Computed values

r2SCAN+rVV10 run on Pb3Bi(PO4)3 in Cc finished: mean atomic volume = 14.6 Å³/atom
vdW-DF3-opt2 run on B2 ScRh in Pm-3m finished: mean atomic volume = 16.4 Å³/atom; vs experimental value: volume 16.45 Å³/atom (diffraction)
vdW-DF2 run on Th3Si2 in P4/mbm finished: mean atomic volume = 27.8 Å³/atom; vs experimental value: volume 25.50 Å³/atom (diffraction)
optB86b-vdW run on InF3 in R-3c finished: mean atomic volume = 14.4 Å³/atom; vs experimental value: volume 15.19 Å³/atom (diffraction)